First-principles data

1. Ga2Al4N3As3 (Cm), +1% uniaxial strain along [010]: DFT-PBEsol volume 16.0 Å³ per atom
2. tetragonal RbKSc₂P₂O (I4mm): DFT-PBEsol volume 22.2 Å³ per atom
3. tetragonal Fe₂WCSn (P4/mmm), +1% equibiaxial strain in (001): r2SCAN+rVV10 volume 13.2 Å³ per atom
4. Fe4GaGe3 (R3): DFT-PBEsol volume 12.3 Å³ per atom
5. IrTeBr (C2/m): rev-vdW-DF2 volume 25.2 Å³ per atom
6. tetragonal Ba₂CuO₂F₂ (I4/mmm): DFT-PBEsol volume 15.6 Å³ per atom
7. rhombohedral La₆UO₁₂ (R3̄): DFT-r2SCAN volume 16.7 Å³ per atom; vs lab value: volume = 16.62 Å³/atom (diffraction)
8. cubic InZrCu₄ (F4̄3m): mBEEF volume 14.4 Å³ per atom
9. tetragonal ScSi₂ (I4/mmm): PET-OMat-S (machine-learned potential) volume 16.6 Å³ per atom; vs lab value: ScSi2 (P6/mmm): volume = 14.97 Å³/atom (diffraction)
10. orthorhombic Ba₂SnBi₂ (Immm): DFT-r2SCAN volume 38.4 Å³ per atom
11. orthorhombic ordered Cd₀.₇₅Hg₀.₂₅S (Amm2): AM05 volume 26.6 Å³ per atom
12. rhombohedral ordered AlP₀.₂As₀.₈ (R3̄m), +3.6% uniaxial strain parallel to [0001]: GFN1-xTB (tight binding) volume 16.8 Å³ per atom
13. tetragonal Li₂CdSiS₄ (I4̄2m): DFT-r2SCAN volume 20.6 Å³ per atom
14. CaAg2AlSe4 (I222): PET-OMat-S (machine-learned potential) volume 24.3 Å³ per atom
15. trigonal La₃In₂Ga (P3̄m1), +0.8% equibiaxial strain in (112̄0): MACE-MPA-0 (machine-learned potential) volume 29.9 Å³ per atom
16. D019 Ti3Sn (P63/mmc), -2% biaxial strain in the (0001) plane: DFT-r2SCAN volume 17.4 Å³ per atom